1. NdBiOSe2 (P4/nmm): optB86b-vdW (remark: 4f moments left out) magnetic moment per atom 0.00 μB per atom
2. Ca6PtI10 (P-1): r2SCAN+rVV10 relative mass loss Δm/m_0 for the first I removal step 6.3 %
3. Gd3CHSe2 (R3m): DFT (PBE) formation energy per atom -1.25 eV/atom
4. SrPdSn (Pnma): r2SCAN meta-GGA formation energy per atom -0.79 eV/atom
5. NaUOsO6 (Cm): r2SCAN meta-GGA max. atomic moment 1.18 Bohr magnetons, magnetisation μ_0M 0.00 T, energy advantage of parallel spin alignment over the best alternative arrangement -97.9 meV per magnetic atom
6. CsAlI4 (I-42m): HSE06 hybrid DFT computed E_g 4.45 eV
7. HfNi3Be2 (Imma): r2SCAN meta-GGA formation energy per atom -0.47 eV/atom
8. ZrB (R-3m): DFT (PBE) incompressibility 153 GPa
9. Li4InSbO6 (C2): r2SCAN meta-GGA average volume per atom 10.0 Å^3/atom
10. NaFeGe2O6 (C2/c): r2SCAN+U max. atomic moment 3.98 Bohr magnetons, magnetisation μ_0M 0.00 T, energy advantage of parallel spin alignment over the best alternative arrangement -18 meV per magnetic atom; vs experiment: ordered moment = 3.857 μB (for Fe, 1.5 K, neutron powder diffraction)
11. Ba2Ga6Se11 (P1): r2SCAN+rVV10 calculated density 5.14 g/cc, energy above the lowest-energy combination of other phases 28 meV per atom, crystal binding energy relative to isolated atoms 3.85 eV/atom
12. K3Mn2Sb2As2 (P4mm): DFT (PBE) max. atomic moment 3.38 Bohr magnetons, magnetisation μ_0M 0.00 T, magnitude of the spin polarization at the Fermi level 0.0 %, energy advantage of parallel spin alignment over the best alternative arrangement -273 meV per magnetic atom